formula; space group; system; experimental value; method; remark; result
C16Cl8N2; P-1; -; -; optB86b-vdW; -; calculated lowest direct bandgap 1.148 eV
LaAu2Li2; I4/mmm; -; -; DFT-HSE06; -; cell volume per atom 21.4 Å³ per atom
LuMg2La; Fm-3m; -; -; HSE12; -; "average DOS within approximately ±0.2 eV of the Fermi level 0.724 states/eV per atom; mean magnitude of the group velocity on the Fermi surface 5.198 10⁵ m/s"
Li2BaSnO4; I-42m; -; -; DFT-PBEsol; without LO-TO splitting; highest optical phonon frequency at Γ 615 cm⁻¹
RbLiPb2S3; Cm; -; -; DFT-PBEsol; -; cell volume per atom 30.8 Å³ per atom
SiO2; C2/m; -; SiO2 (P42/mnm): optical gap = 8.75 eV (single crystal, 290 K, optical absorption threshold); DFT-HSE06; -; calculated lowest direct bandgap 7.344 eV
Pb2Cu2ZnO2S2; I4/mmm; -; -; DFT-HSE06; -; "D_calc 8.164 g/cm^3; average nearest-neighbour interatomic distance 2.332 Å; lattice parameter along the a axis 4.034 Å; lattice constant c 17.58 Å; average of the 4 shortest interatomic distances from the Pb site 2.610 Å"
Fe7Pt; I4/mmm; -; -; PBEsol+DMFT; -; "largest lasting magnetic moment of any d shell in the paramagnetic regime 2.072 Bohr magnetons; maximum instantaneous local moment of a d shell 2.516 Bohr magnetons"
ZnGeO3; Amm2; -; -; DFT-PBEsol; -; B0 99 GPa
MnFe2Pd2Ni7; Pmm2; -3% (001) biaxial strain; -; MACE-MPA-0 (machine-learned potential); -; "ΔE vs. the undeformed cell 20.05 meV/atom; mean biaxial stress (tension positive) -9.507 GPa"
AgH4WNSe4; I-4; lattice fixed to that of AgH4WNS4; -; mBJ; -; calculated energy gap 1.51 eV
TaCr2C; Cmmm; -; -; DFT-PBEsol; -; B0 269 GPa
Au4In4TeSe7; Pm; -; -; DFT-PBEsol; -; "lattice parameter along the a axis 7.793 Å; b 8.248 Å; lattice constant c 7.914 Å; D_calc 7.041 g/cm^3; average nearest-neighbour interatomic distance 2.487 Å; angle β between the conventional lattice vectors a and c 116.7 °"
Ca3GeO; Imma; +2% uniaxial strain along [100]; unstrained Ca3GeO (Pm-3m): volume = 21.14 Å³/atom (diffraction); PET-OMat-S+D3(BJ) (machine-learned potential); -; cell volume per atom 20.8 Å³ per atom
CaYAg2Ga4; Amm2; ε_[100] = -3%, uniaxial; -; LAK; -; average DOS within approximately ±0.2 eV of the Fermi level 0.276 states/eV per atom
ScGeTaO6; P42nm; -; -; DFT-r2SCAN; -; "reciprocal of the direction-averaged inverse hole effective mass 1.909 m₀; Voigt–Reuss–Hill shear modulus 114.3 GPa; modulus of elasticity (Hill average) 293.2 GPa; elastic constant C11 295.3 GPa; elastic constant C12 189.2 GPa"
Au2B2S2TeSe; C2; -; -; SCAN+rVV10; -; reciprocal of the direction-averaged inverse hole effective mass 0.579 m₀
SrMgS2O8; R-3; -; -; WC; doubtful; reciprocal of the direction-averaged inverse hole effective mass 2.985 m₀
Pt2Co5Ni3; P3m1; under 10 GPa; -; DFT-r2SCAN; -; calculated energy gap 0.00 eV
CsGeBiI6; P-31c; -; -; DFT-r2SCAN; -; formation energy per atom -0.88 eV per atom
FePt2Zn; P4/mmm; +2.4% biaxial strain parallel to (001), zero out-of-plane strain; -; DFT (LDA); doubtful; "magnetocrystalline anisotropy per atom (positive favours an easy axis over an easy plane) 0.045 meV/atom; MAE per unit volume (positive for easy-axis anisotropy) 0.521 MJ/m³"
Ag3AsS4; Pmn21; under +4.5% shear between [100] and [010]; -; PET-MAD-S 1.6+D3(BJ) (machine-learned potential); -; "ΔE vs. the undeformed cell 1.472 meV/atom; shear stress 0.486 GPa"
ZrTiSn2Se2; P4mm; under 2 GPa; -; LAK; -; average DOS within approximately ±0.2 eV of the Fermi level 0.348 states/eV per atom
Sc3CrHf3N8; R-3m; -; -; HSEsol; -; highest spin moment of any atom 2.701 Bohr magnetons
C6H4FNO; P21; -; -; GAM; -; calculated lowest direct bandgap 0.663 eV
CS2; Pnma; -; -; rVV10; -; average electron effective mass 1.31 m₀
LiLa2AuO2Te2; P-4m2; on the lattice of LiLa2AuO2Se2; -; DFT-PBEsol; -; B0 109 GPa
B5AlN4P2; R3; -0.5% biaxial strain in the (0001) plane; -; PBE0; -; calculated energy gap 3.94 eV
PbSnZnTe3; I4mm; -; -; DFT (LDA); doubtful: it includes the strain energy of another functional's geometry; formation energy per atom -0.17 eV per atom
SnSi3O8; C2; -; -; revTPSS; doubtful: it includes the strain energy of another functional's geometry; formation energy per atom -2.42 eV per atom
CaLaY2Te4; Imma; ordered Imma structure with 62% unlike-atom pairs; -; optB86b-vdW; doubtful: it includes the strain energy of another functional's geometry; formation energy per atom -1.49 eV per atom
Sr2AgHgBi2; P3m1; +1.5% (0001) biaxial strain; -; DFT (LDA); -; average DOS within approximately ±0.4 eV of the Fermi level 0.286 states/eV per atom